C6H22N4O16P4Zn4 (P-1): theory against experiment

Volume. Calculations give 8.58 Å³/atom with r2SCAN+rVV10. Measurements give 8.89 Å³/atom (293 K, diffraction).